B2 FeTi by GGA-PBE → lattice constant a 2.954 Å; vs expt.: a = 2.978 Å (295 K, powder X-ray diffraction)